[RPBE] chalcopyrite ZnSiP2, in the ZnGeP2 lattice: directionally averaged hole effective mass (harmonic mean) = 0.272 m0; vs experiment: unstrained ZnSiP2 (I-42d): hole mass 0.4 m_e
[GFN1-xTB (tight binding)] WS2, sheet: directionally averaged hole effective mass (harmonic mean) = 0.667 m0
[LAK] monoclinic ordered Ge0.75Si0.25O2 in C2/m: directionally averaged hole effective mass (harmonic mean) = 1.325 m0
[rev-vdW-DF2] hexagonal InScO3 in P6_3/mmc, +1.5% (0001) biaxial strain, out-of-plane dimension fixed (remark: doubtful): directionally averaged hole effective mass (harmonic mean) = 0.654 m0
[GLLB-SC] monoclinic ordered Sn0.25Ge0.75S0.5Se0.5 in Pm: directionally averaged hole effective mass (harmonic mean) = 0.424 m0
[r²SCAN] α-WO3 in P4/ncc (remark: doubtful): directionally averaged hole effective mass (harmonic mean) = 1.764 m0
[GFN1-xTB (tight binding)] orthorhombic AlB6N7 in Fmm2, pressure: 2 GPa: directionally averaged hole effective mass (harmonic mean) = 1.970 m0
[r²SCAN] YCuTi2O6 in Pmn21: directionally averaged hole effective mass (harmonic mean) = 4.285 m0
[GGA-PBEsol] LiCaP in P-62m: directionally averaged hole effective mass (harmonic mean) = 0.315 m0, Voigt–Reuss–Hill shear modulus = 43.48 GPa, isotropic Young's modulus in the Voigt–Reuss–Hill (VRH) scheme = 102.5 GPa, C11 = 97.07 GPa, C12 = 23.52 GPa
[GGA-PBEsol] chalcopyrite CuGaS2: directionally averaged hole effective mass (harmonic mean) = 0.322 m0; vs experiment: hole mass 0.69 m_e (single crystal, Hall-effect analysis)
[GGA-PBEsol] Ba2ScTaO6 in P4/mmm, -1.2% biaxial strain in the (001) plane (remark: doubtful): directionally averaged hole effective mass (harmonic mean) = 1.613 m0
[GGA-PBEsol] CaAl2ZrO6 in P4/mmm: directionally averaged hole effective mass (harmonic mean) = 0.761 m0, Voigt–Reuss–Hill shear modulus = 140.5 GPa, isotropic Young's modulus in the Voigt–Reuss–Hill (VRH) scheme = 344.0 GPa, C11 = 399.5 GPa, C12 = 118.5 GPa
[GGA-PBE] tetragonal Y2ScAlO6 in P4/mmm (remark: doubtful): directionally averaged hole effective mass (harmonic mean) = 0.886 m0
[GGA-PBE] H4PF in P63mc (remark: doubtful): directionally averaged hole effective mass (harmonic mean) = 5.466 m0
[LDA] monoclinic B3SbP2 in Cc: directionally averaged hole effective mass (harmonic mean) = 0.302 m0
[GFN1-xTB (tight binding)] trigonal ordered MoS0.25Se1.75 in P3m1, biaxial ε∥ = -0.8%, (0001) plane (remark: doubtful: it relaxed to a cell whose proportions differ from the given one's by over 8%): directionally averaged hole effective mass (harmonic mean) = 1.466 m0, strain energy Es = 1.254 meV atom⁻¹, direction-averaged in-plane stress σip (positive for tension) = -1.277 GPa
[GGA-PBEsol] rutile SnO2: directionally averaged hole effective mass (harmonic mean) = 1.384 m0
[GGA-PBE] trigonal GaAlBN3 in P3m1, pressure: 6 GPa: directionally averaged hole effective mass (harmonic mean) = 0.683 m0
[WC] PbSrTi2O6 in P4mm, on the lattice of BaSrTi2O6: directionally averaged hole effective mass (harmonic mean) = 1.508 m0
[GFN1-xTB (tight binding)] tetragonal ordered Sn0.1Si0.4Ge0.5 in I-4: directionally averaged hole effective mass (harmonic mean) = 0.168 m0, Voigt–Reuss–Hill shear modulus = 36.38 GPa, isotropic Young's modulus in the Voigt–Reuss–Hill (VRH) scheme = 94.19 GPa, C11 = 118.3 GPa, C12 = 51.60 GPa
[GGA-PBE] orthorhombic Pb4Ti2Sb2O13 in Imm2, biaxial ε∥ = -1.5%, (100) plane (remark: doubtful): directionally averaged hole effective mass (harmonic mean) = 0.864 m0
[mBJ] zircon-type CaCrO4 (remark: doubtful): directionally averaged hole effective mass (harmonic mean) = 6.223 m0
[PW91] Ca2Mg2OF6 in Pmmn, +2% biaxial strain in the (001) plane (remark: doubtful): directionally averaged hole effective mass (harmonic mean) = 8.878 m0
[LDA] wurtzite CdS in P63mc: directionally averaged hole effective mass (harmonic mean) = 0.284 m0; vs experiment: hole mass 0.8 m_e (300 K)